{"formula": "tetragonal Ba2La2Cu2Ti2O11", "sg": "P4/mmm", "xc": "r2SCAN+U", "enthalpy of formation [eV per atom]": -2.99}
{"formula": "(100) antiperovskite Sc3AlN surface", "xc": "the study of adsorption in BEEF-vdW (on RPBE's structures)", "σ_BEEF-vdW(ΔE_ads(O)) [eV]": 0.44}
{"formula": "(102) tetragonal TlSr2CaCu2O7 surface", "sg": "P4/mmm", "xc": "r²SCAN", "surface energy [J m-2]": 1.13}
{"formula": "(110) orthorhombic CrNiP surface", "sg": "Pnma", "xc": "r²SCAN", "surface energy [J m-2]": 1.75}
{"formula": "trigonal Se", "sg": "P3121", "xc": "r2SCAN+rVV10", "cell volume per atom [Å3/atom]": 27.0, "experimental value": "volume 26.10 Å³/atom (diffraction)"}
{"formula": "(331) orthorhombic SnGeO4 surface", "sg": "Cmmm", "xc": "r²SCAN", "surface energy [J m-2]": 1.40}
{"formula": "Chevrel-phase YMo6S8", "case": "double counting: fixed, kelvin: 600", "xc": "PBEsol+DMFT at 600 K with a fixed double counting", "share of the density of states projected onto magnetic ions at the poorer gap edge in dynamical mean-field theory (0 if there is no gap or a wide band sets it) [%]": 0.00}
{"formula": "hexagonal TaBeGa", "sg": "P63/mmc", "xc": "r²SCAN", "cell volume per atom [Å3/atom]": 13.4}
{"formula": "cubic CdZn7Se8", "sg": "F-43m", "xc": "HSE06", "cell volume per atom [Å3/atom]": 23.9}
{"formula": "trigonal Ba3P6O6N8", "sg": "P-3", "xc": "r2SCAN0", "calculated energy gap [eV]": 7.11}
{"formula": "orthorhombic As2TeSe2", "sg": "Pmn21", "xc": "derived from diffusion Monte Carlo on cohesion (with LDA's fixed nodes) and from the RPA on formation and cohesion (on r2SCAN's orbitals)", "RPA underbinding in the cohesive energy [eV per atom]": 0.11}
{"formula": "orthorhombic Ca2Si", "sg": "Pnma", "xc": "r²SCAN", "incompressibility [GPa]": 39}
{"formula": "monoclinic BaMgCrF7", "sg": "P21/c", "xc": "r2SCAN+U", "shear modulus μ [GPa]": 34, "Young's modulus [GPa]": 87}
{"formula": "cubic Cd8Te7S", "sg": "F-43m", "xc": "r2SCAN+rVV10", "enthalpy of formation [eV per atom]": -0.53}
{"formula": "low-temperature Mn4Al11", "xc": "r²SCAN", "incompressibility [GPa]": 92}
{"formula": "monoclinic Ag2PO3F (silver monofluorophosphate)", "sg": "C2/c", "xc": "r²SCAN", "shear modulus μ [GPa]": 10, "Young's modulus [GPa]": 28}
{"formula": "Pd5Se2", "sg": "C2/c", "xc": "r²SCAN", "density [g cm⁻³]": 9.97, "energy above the lowest-energy combination of other phases [meV atom⁻¹]": 38, "cohesive energy per atom [eV per atom]": 3.85, "density of states at the Fermi level [per eV per atom]": 0.52}
{"formula": "monoclinic FeGe (iron germanide)", "sg": "C2/m", "xc": "r²SCAN", "cell volume per atom [Å3/atom]": 14.2, "experimental value": "FeGe (P213): volume 12.89 Å³/atom (diffraction)"}
{"formula": "(221) monoclinic Gd2MoO6 surface", "xc": "r²SCAN", "surface energy [J m-2]": 0.89}
{"formula": "tetragonal Rb2AlH5", "sg": "P4/mmm", "xc": "the RPA on a reaction (on r2SCAN's orbitals)", "reaction energy for H2 release in the random phase approximation [eV per molecule]": 0.90}
{"formula": "La5Rh15B4", "sg": "P4/mmm", "xc": "r²SCAN", "density [g cm⁻³]": 10.02, "energy above the lowest-energy combination of other phases [meV atom⁻¹]": 33, "cohesive energy per atom [eV per atom]": 5.92, "density of states at the Fermi level [per eV per atom]": 0.76}
{"formula": "orthorhombic CaAuTl", "sg": "Cmcm", "xc": "the RPA on formation and cohesion (on r2SCAN's orbitals)", "cohesive energy in the random-phase approximation [eV per atom]": 2.88, "compound formation energy from RPA total energies [eV per atom]": -0.527}
{"formula": "tetragonal Co4Pt3", "sg": "I4/mmm", "xc": "r²SCAN", "cell volume per atom [Å3/atom]": 12.9}
{"formula": "Na3Mg2SbS6", "sg": "C2/m", "xc": "r2SCAN+rVV10", "incompressibility [GPa]": 52}
{"formula": "CuSbS", "sg": "Pnma", "xc": "HSE06", "cell volume per atom [Å3/atom]": 22.9}
{"formula": "orthorhombic LaAsSe3", "sg": "Pna21", "xc": "r²SCAN", "shear modulus μ [GPa]": 18, "Young's modulus [GPa]": 47}
{"formula": "hexagonal Tc3Ni", "sg": "P63/mmc", "xc": "r²SCAN", "enthalpy of formation [eV per atom]": -0.12}
{"formula": "tetragonal Fe3Pd4Cu", "sg": "P4/mmm", "xc": "r²SCAN", "density [g cm⁻³]": 10.03, "energy above the lowest-energy combination of other phases [meV atom⁻¹]": 23, "cohesive energy per atom [eV per atom]": 4.41, "density of states at the Fermi level [per eV per atom]": 0.59}
{"formula": "monoclinic ScV2O6", "sg": "Cm", "xc": "HSE06", "calculated Eg^dir [eV]": 2.15, "density [g cm⁻³]": 3.29, "energy above the lowest-energy combination of other phases [meV atom⁻¹]": 29}
{"formula": "triclinic Lu2Cu(SO4)2(TeO3)2", "sg": "P-1", "xc": "r2SCAN+rVV10", "shear modulus μ [GPa]": 28, "Young's modulus [GPa]": 72}
{"formula": "(10-2) monoclinic MnP4O11 surface", "sg": "P21/c", "xc": "r2SCAN+U", "surface energy [J m-2]": 0.54}
{"formula": "cubic Zr6Pd7Al16", "sg": "Fm-3m", "xc": "PBEsol+DMFT at 600 K with a fixed double counting", "share of the density of states projected onto magnetic ions at the poorer gap edge in dynamical mean-field theory (0 if there is no gap or a wide band sets it) [%]": 0.00}